First-principles data

When Hf2Nb2N3 [Imm2] is calculated with DFT-HSE06, the calculated band gap is 0.0 eV. We ran TASK on NiSiO3 (nickel metasilicate) [#148] (-1.5% uniaxial strain along [0001]) and found that its largest local spin magnetic moment μ_spin is 1.690 Bohr magnetons. When wurtzite MgTe [P63mc] (+4.5% shear strain between [11-20] and [1-100]) is calculated with r2SCAN+D3(BJ)-ATM, the strain-induced change in total energy is 2.663 meV atom⁻¹ and the σ_shear is 0.569 GPa. We ran SevenNet-0 (machine-learned potential) on RbReCl6 [#148] (+1% biaxial strain in the (10-10) plane) and found that its lowest optical-branch frequency at the BZ center (negative for an imaginary mode) is 23.61 cm-1. When Ga4PN2Sb [#160] is calculated with r2SCAN-L (remark: doubtful: the cells may differ in a second way, such as a distortion that only some of them made, so their differences needn't come from the stated change), the D(E) averaged from about 0.2 eV below to about 0.2 eV above EF is 0.199 states/eV per atom. When Mo3TeS2Se3 [#8] is calculated with rVV10, the B0 is 49 GPa. When YScV2O8 [#119] is calculated with PET-OMAD-S (machine-learned potential), the transverse sound velocity vt of the polycrystalline aggregate is 3.526 km/s and the elastic Debye temperature θD is 509.4 K. We ran DFT-PBEsol on YTl2BiSe4 [P2/m] (remark: doubtful: the gap is so narrow that the bands may be inverted) and found that its electron effective mass m* is 0.20 m₀. When AlCo3Ge2 [P6/mmm] is calculated with DFT-PBEsol, the transverse sound velocity vt of the polycrystalline aggregate is 3.630 km/s and the elastic Debye temperature θD is 506.6 K. When CdCo3O4 [#115] is calculated with DFT-PBEsol (remark: not the ground state), the D(E) averaged from about 0.2 eV below to about 0.2 eV above EF is 0.887 states/eV per atom, the spin polarisation near the Fermi level is -50.32 %, the elastic constant C11 is 166.4 GPa, the elastic constant C12 is 86.41 GPa, the elastic constant C13 is 119.9 GPa and the elastic constant C33 is 154.5 GPa. We ran DFT-HSE06 on MgAuGaSe3 [#8] (on the lattice of MgAgGaSe3) and found that its calculated minimum vertical band gap is 0.691 eV. When MgPtCuSn [#216] is calculated with DFT-HSE06, the D(E) averaged from about 0.2 eV below to about 0.2 eV above EF is 0.206 states/eV per atom, the average Fermi velocity is 13.52 10⁵ m/s, the isotropic shear modulus μ (Hill approximation) is 28.72 GPa, the E_VRH is 79.67 GPa, the elastic constant C11 is 125.5 GPa and the elastic constant C12 is 113.2 GPa. When PtAlF6 [#12] is calculated with vdW-DF3-opt2, the D(E) averaged from about 0.2 eV below to about 0.2 eV above EF is 0.681 states/eV per atom. We ran DFT (LDA) on Ga4AlPAs4 [R3m] (-2.25% biaxial strain in the (0001) plane, other dimensions held) and found that its calculated minimum vertical band gap is 0.788 eV. When YZn3N3 [P63/mmc] is calculated with DFT-HSE06, the ρ is 6.280 g/cm³, the mean distance to the closest neighbouring atom is 2.101 Å, the a-axis length is 3.402 Å, the unit-cell parameter c is 17.26 Å and the N-site bond distance averaged over the first neighbor shell is 2.086 Å. When Sc3BiSbTe [#15] is calculated with BEEF-vdW, the mean atomic volume is 27 Å³ per atom. We ran r2SCAN+D3(BJ) on CuSbAs2 [#122] and found that its calculated band gap is 0.0 eV. When SrCuPb [#109] (on the lattice of SrCuGe) is calculated with PET-MAD-S 1.6 (machine-learned potential) (remark: without LO-TO splitting), the highest Γ-point phonon frequency is 257 cm-1. We ran DFT-HSE06 on Cd4Zn2SeS3Te2 [C2] (-1.5% biaxial strain in the (001) plane) and found that its mean atomic volume is 27 Å³ per atom. We ran DFT-r2SCAN on ZnHg2SeTe2 [#156] and found that its enthalpy of formation is -0.3 eV/atom. We ran DFT-PBEsol on zinc rhodate spinel (remark: without LO-TO splitting) and found that its highest Γ-point phonon frequency is 601 cm-1. We ran DFT-HSE06 on Hf2ScN [#194] (+1.2% uniaxial strain along [11-20]) and found that its D(E) averaged from about 0.2 eV below to about 0.2 eV above EF is 0.497 states/eV per atom, its strain-induced change in total energy is 1.852 meV atom⁻¹ and its tension-positive uniaxial stress is 2.840 GPa. When ScTiRh [P4/nmm] is calculated with r2SCAN+SOC, the mean atomic volume is 18 Å³ per atom. We ran DFT-r2SCAN on BaFeSeO6 [#149] (remark: doubtful) and found that its mean atomic volume is 13 Å³ per atom. When In3Al4P4As3 [R3m] is calculated with r2SCAN+rVV10, the calculated minimum vertical band gap is 1.253 eV. When Ba2CaZn3O3S3 [R3] is calculated with DFT-PBEsol, the polycrystalline longitudinal elastic wave velocity vl is 4.665 km/s, the transverse sound velocity vt of the polycrystalline aggregate is 2.441 km/s and the elastic Debye temperature θD is 302.9 K. When Lu2Si2O7 (lutetium disilicate) [#227] is calculated with DFT-r2SCAN, the electron effective mass m* is 1.22 m₀. When NbZn2Ag [P4/mmm] is calculated with DFT-r2SCAN, the D(E) averaged from about 0.2 eV below to about 0.2 eV above EF is 0.366 states/eV per atom, the average Fermi velocity is 6.327 10⁵ m/s, the Drude plasma energy ħω_p averaged over directions is 5.486 eV, the in-plane Drude plasma frequency is 5.946 eV, the c-axis Drude plasma frequency is 4.424 eV and the ρ0λ averaged over transport directions is 12.76 10⁻¹⁶ Ω m². We ran DFT-HSE06 on NaGe2H3O5 [P1] (remark: doubtful) and found that its mh* (harmonic average over directions) is 2.363 m₀. When Rh5Ru [#123] is calculated with DFT-r2SCAN, the electrical resistivity at 300 K is 8 μΩ-cm. When TiPtCuIn [F-43m] is calculated with DFT-r2SCAN, the D(E) averaged from about 0.2 eV below to about 0.2 eV above EF is 0.413 states/eV per atom and the average Fermi velocity is 3.103 10⁵ m/s. When Ge2Bi2Te5 [R3m] is calculated with r2SCAN+rVV10, the enthalpy of formation is -0.1 eV/atom. In experiments on Ge2Bi2Te5 (P-3m1), the formation enthalpy is -210 kJ/mol (powder, 298 K, EMF of concentration cells).